Calculated properties

Measurements on In2O3 (Ia-3) find an ionisation energy of 8.15 eV.
Q: What does DFT-PBE give for the (0001) surface of corundum-type In2O3 (R-3c) (9.8 Å film)?
A: The VBM depth below vacuum is 6.42 eV.

Q: What does PBEsol+D3(BJ) give for a sheet of ordered GaSe₀.₅S₀.₅ (P3m1, no. 156) (3 layers) (remark: doubtful)?
A: The VBM depth below vacuum is 5.11 eV.

Q: What does hybrid DFT (HSE06) give for the (110) facet of yttrium aluminum nitride (YAl₂N₃) (Cmc2₁, no. 36) (10.0 Å film)?
A: The VBM depth below vacuum is 4.45 eV.

Task: estimate the vdW-DF-cx result for the (112̄0) facet of AlBN₂ (P3m1, no. 156) (7.1 Å film).
Answer: VBM depth below vacuum 5.04 eV

Experimentally, GaN (P63mc) has an ionisation energy of 7.5 eV (p-type; sum of electron affinity and band gap).
Q: What does hybrid DFT (HSE06) give for the (110) facet of β-GaN (9.7 Å film)?
A: The VBM depth below vacuum is 6.55 eV.

Task: estimate the HSEsol result for a sheet of MoS₃SeW (Pm, no. 6) (3 layers) (remark: doubtful).
Answer: VBM depth below vacuum 6.06 eV

Q: What does DFT-PBEsol give for a sheet of BiSb₃Te₆?
A: The VBM depth below vacuum is 5.08 eV.

Q: What does revTPSS give for phosphorus at a substitutional site (P_{C}) in a sheet of C (12.5% P)?
A: The VBM depth below vacuum is 4.54 eV.

Q: What does DFT (LDA) give for the (100) facet of AsGa₃Sb₂ (I4̄m2, no. 119) (8.5 Å film)?
A: The VBM depth below vacuum is 4.78 eV.

Measurements on the (001) surface of TiO2 (P42/mnm) find an ionisation energy of 7.36 eV (single crystal, (001) face, photoelectron spectroscopy).
Task: estimate the DFT-PBEsol result for the (001) surface of rutile TiO2 (P42/mnm) (7.3 Å film).
Answer: VBM depth below vacuum 5.65 eV

Task: estimate the DFT-PBEsol result for the (112̄0) facet of CGeSiSn (R3m, no. 160) (3.8 Å film).
Answer: VBM depth below vacuum 4.91 eV

Q: What does DFT-PBEsol give for the (100) facet of Al₂As₂GaP (Imm2, no. 44) (9.9 Å film)?
A: The VBM depth below vacuum is 5.29 eV.

Q: What does DFT-PBE give for a sheet of SSeTi (P6₃mc, no. 186) (3 layers) (remark: doubtful)?
A: The VBM depth below vacuum is 6.14 eV.

Task: estimate the DFT-PBE result for the (11-20) surface of Al2GaP2As (P3m1) (5.9 Å film).
Answer: VBM depth below vacuum 5.45 eV

Task: estimate the DFT-PBEsol result for the (112̄0) facet of AgGe₂InO₆ (R3̄, no. 148) (10.4 Å film).
Answer: VBM depth below vacuum 6.91 eV

Q: What does HSE06@PBE give for the (010) facet of ordered In₀.₅Ga₀.₅N (Pmc2₁, no. 26) (11.7 Å film)?
A: The VBM depth below vacuum is 5.86 eV.

Task: estimate the DFT (r2SCAN) result for the (100) facet of ordered AlP₀.₆Sb₀.₄ (I4̄m2, no. 119) (8.1 Å film).
Answer: VBM depth below vacuum 5.13 eV

Task: estimate the hybrid DFT (HSE06) result for a sheet of SeTeW (P6₃mc, no. 186) (1 layer) (remark: doubtful).
Answer: VBM depth below vacuum 5.66 eV

Task: estimate the rev-vdW-DF2 result for a sheet of GeSSeSn (Pmc2₁, no. 26) (2 layers) (remark: doubtful).
Answer: VBM depth below vacuum 5.04 eV

Task: estimate the SCAN result for a sheet of WSSe (R3m) (3 layers) (remark: doubtful).
Answer: VBM depth below vacuum 3.68 eV

Q: What does DFT-PBEsol give for a sheet of Al₂Ga₂S₂SeTe (remark: doubtful)?
A: The VBM depth below vacuum is 5.41 eV.

Q: What does HSE06@PBE give for a sheet of Bi3SbTe6 (Cm) (1 layer)?
A: The VBM depth below vacuum is 5.44 eV.

Task: estimate the hybrid DFT (HSE06) result for the (100) surface of Pb6S5Se (C2/m) (12.8 Å film).
Answer: VBM depth below vacuum 4.93 eV

Q: What does HSE06@PBE give for the (110) facet of lead tin telluride (PbSnTe₂) (P4/mmm, no. 123) (16.2 Å film)?
A: The VBM depth below vacuum is 4.33 eV.

Task: estimate the HSE06@PBE result for the (100) facet of ordered Ge₀.₅Si₀.₅O₂ (P2₁, no. 4) (13.2 Å film).
Answer: VBM depth below vacuum 8.13 eV

Q: What does DFT-PBE give for the (001) facet of ordered Sc₀.₆Al₀.₄N (Immm, no. 71) (22.8 Å film)?
A: The VBM depth below vacuum is 3.10 eV.

Q: What does BLYP give for the (010) facet of indium gallium aluminum nitride (In₂GaAlN₄) (Cm, no. 8) (8.4 Å film)?
A: The VBM depth below vacuum is 5.09 eV.

Task: estimate the HSE06@PBE result for a sheet of ordered Cd₀.₅Zn₀.₅Cl₂ (C2/m, no. 12) (2 layers).
Answer: VBM depth below vacuum 8.77 eV

Q: What does PBEsol+D3 give for a sheet of PS₃Zn (C2/m, no. 12) (2 layers)?
A: The VBM depth below vacuum is 5.98 eV.

Task: estimate the TPSS result for the (111) facet of cubic Cs₂I₆Zr (20.0 Å film).
Answer: VBM depth below vacuum 5.66 eV

Measurements on S2W (R3m) find an ionisation energy of 5.74 eV (film, 1 layer).
Task: estimate the rev-vdW-DF2 result for a sheet of 2H-S₂W (2 layers).
Answer: VBM depth below vacuum 5.56 eV

As measured, O2Si (amorphous) has an ionisation energy of 9.4 eV.
Q: What does HSE06@PBE give for the (110) facet of orthorhombic tridymite (O₂Si) (C222₁, no. 20) (13.2 Å film)?
A: The VBM depth below vacuum is 7.86 eV.